{"compound": "YScAl2N4", "space_group": "P1", "method": "r2SCAN meta-GGA", "calculated band gap [eV]": 1.5}
{"compound": "pyrite platinum diphosphide", "method": "RPBE", "calculated band gap [eV]": 1.2}
{"compound": "Sr4Se3S", "space_group": "Pm-3m", "method": "LAK", "calculated band gap [eV]": 2.9}
{"compound": "PdCo6AgIn4", "space_group": "Pmm2", "method": "DFT (PBEsol)", "calculated band gap [eV]": 0.0}
{"compound": "ditantalum pentoxide (Ta2O5)", "space_group": "Cmmm", "system": "(010) surface, 19.5 Å slab", "method": "HSE06@PBE", "calculated band gap [eV]": 2.8, "observed": "Ta2O5 (phase not stated): band gap = 4.0 eV (n-type)"}
{"compound": "Zn3S2Se", "space_group": "Imm2", "system": "(100) surface, 3.8 Å film", "method": "HSE06@PBE", "calculated band gap [eV]": 3.9}
{"compound": "InGa3As3Sb", "space_group": "Cm", "system": "(010) surface, 10.4 Å film", "method": "HSE06+D3(BJ)", "calculated band gap [eV]": 1.3}
{"compound": "L12 Zr3Al(111) surface", "system": "5.1 Å slab", "method": "r2SCAN meta-GGA", "calculated band gap [eV]": 0.0, "observed": "bulk Zr3Al (Pm-3m): band gap = 0 eV (a metal, no gap)"}
{"compound": "SnO", "space_group": "Pmn21", "system": "sheet, 3 layers", "method": "HSE06@PBE", "calculated band gap [eV]": 2.5, "observed": "SnO (P4/nmm): optical gap = 4.2 eV (nanostructure, 1 layer, electron energy-loss onset)"}
{"compound": "sinoite (disilicon dinitride oxide)", "system": "(010) surface, 8.3 Å slab", "method": "DFT-LDA", "calculated band gap [eV]": 3.0}
{"compound": "Cu3Al", "space_group": "Pmmn", "system": "(100) surface, 6.4 Å film", "method": "DFT-LDA", "calculated band gap [eV]": 0.0}
{"compound": "In2GaAs3(100) surface", "space_group": "I-4m2", "system": "4.2 Å slab", "method": "HSE03", "calculated band gap [eV]": 1.7}
{"compound": "CdHg3S4", "space_group": "P-43m", "method": "PBEsol0", "calculated band gap [eV]": 1.3}
{"compound": "Ba5Ta2Nb2O15", "space_group": "P-3m1", "method": "HSE06@PBE", "calculated band gap [eV]": 5.0}
{"compound": "As2Se3", "space_group": "C2/m", "system": "sheet, 2 layers", "method": "PBEsol+D3", "calculated band gap [eV]": 0.7, "observed": "bulk As2Se3 (amorphous): optical gap = 1.8 eV (approximate)"}
{"compound": "thortveitite-type cadmium diarsenate(110) surface", "system": "5.6 Å slab", "method": "DFT (PBE)", "calculated band gap [eV]": 2.0}
{"compound": "indium(II) sulfide (InS)", "space_group": "P63/mmc", "system": "2D sheet, number of layers: 1", "method": "HSE06@PBE", "calculated band gap [eV]": 2.6, "observed": "bulk InS (Pnnm): band gap = 1.9 eV (single crystal, 300 K, optical measurements)"}
{"compound": "hafnium(IV) carbide (HfC)", "system": "(110) slab, slab thickness of about 10 Å", "method": "DFT (PBE)", "calculated band gap [eV]": 0.0}
{"compound": "SrSbBi", "space_group": "P4/nmm", "method": "RPBE", "calculated band gap [eV]": 0.0}
{"compound": "marcasite-type iron diphosphide(010) surface", "system": "16.8 Å slab", "method": "HSEsol", "remark": "doubtful: the step to a band edge, which was taken from another method's bands, may not hold here", "calculated band gap [eV]": 1.0, "observed": "bulk FeP2 (Pnnm): band gap = 0.37 eV"}
{"compound": "HfTiMo2Si4(100) surface", "space_group": "C2/m", "system": "18.8 Å slab", "method": "DFT (PBEsol)", "calculated band gap [eV]": 0.0}
{"compound": "Hf3SiO8", "space_group": "R-3", "method": "PBE0", "calculated band gap [eV]": 5.5}
{"compound": "In4NP3(11-20) surface", "space_group": "R3m", "system": "6.1 Å slab", "method": "DFT (PBEsol)", "calculated band gap [eV]": 0.6}
{"compound": "rock-salt magnesium monosulfide(001) surface", "space_group": "Fm-3m", "system": "12.9 Å slab", "method": "HSE06@PBE", "calculated band gap [eV]": 3.8}
{"compound": "ZrTaNb4N6", "space_group": "Cm", "method": "SCAN", "calculated band gap [eV]": 0.0}
{"compound": "HfO2", "space_group": "Pca21", "system": "(010) surface, 15.1 Å film", "method": "DFT (PBEsol)", "calculated band gap [eV]": 3.5, "observed": "bulk HfO2 (monoclinic, P21/c): band gap = 6.0 eV (approximate)"}
{"compound": "monoclinic GaAlO3", "space_group": "C2/m", "method": "DFT (PBE)", "calculated band gap [eV]": 3.5, "observed": "GaAlO3 (alloy, R-3c): band gap = 6.45 eV (film, XPS energy-loss onset)"}
{"compound": "YAl2N3(10-10) surface", "space_group": "P-3m1", "system": "10.8 Å slab", "method": "DFT (PBE)", "calculated band gap [eV]": 0.0}
{"compound": "Mg2Zn2Te3Se", "space_group": "R3m", "method": "HSE06 hybrid DFT", "calculated band gap [eV]": 1.7}
{"compound": "platinum disulphide (PtS2)", "space_group": "Pa-3", "system": "(110) surface, 10.3 Å slab", "method": "DFT (PBEsol)", "calculated band gap [eV]": 0.0, "observed": "bulk PtS2 (P-3m1): band gap = 0.95 eV"}
{"compound": "Fe2Mn(001) surface", "space_group": "I4/mmm", "system": "5.3 Å slab", "method": "r2SCAN meta-GGA", "calculated band gap [eV]": 0.0}
{"compound": "bismuth selenide iodide (BiSeI)", "space_group": "Pnma", "method": "HSE06@PBE", "calculated band gap [eV]": 2.2, "observed": "optical gap = 1.32 eV (light polarised E perpendicular to c)"}